Computed values

Compound; Symmetry; Case; Functional; Remark; Result; experiment
orthorhombic Si3GeSn2; Imm2, #44; -; GFN1-xTB (tight binding); -; volume 25.4 Å³ per atom; -
rocksalt SnTe; Fm-3m, #225; -; r2SCAN; -; bulk modulus 44 GPa; bulk modulus = 45.7 GPa (cubic, single crystal, 80 K, from single-crystal elastic constants)
cubic AgCu4Sn; F-43m, #216; -; PBEsol; -; bulk modulus 131 GPa; -
cubic KSrP; F-43m, #216; -; PBEsol; doubtful; hole mass (harmonic mean over directions) 1.311 m_e; -
CaC2-type SrC2; -; -3% biaxial strain in the (001) plane; r2SCAN; -; "energy relative to the unstrained cell 14.48 meV/atom; mean in-plane stress, positive in tension -4.287 GPa"; -
tetragonal AgInSiSe4; I-4, #82; -; PBEsol; doubtful; static dielectric constant 11.6; -
orthorhombic NiSn; Pmmn, #59; -; HSE03; -; volume 16.5 Å³ per atom; NiSn (P63/mmc): volume = 18.18 Å³/atom (diffraction)
trigonal In3NAsSb; P3m1, #156; -1% uniaxial strain along [1-100]; r2SCAN; doubtful; phonon-limited resistivity at 300 K 101.5 μΩ cm; -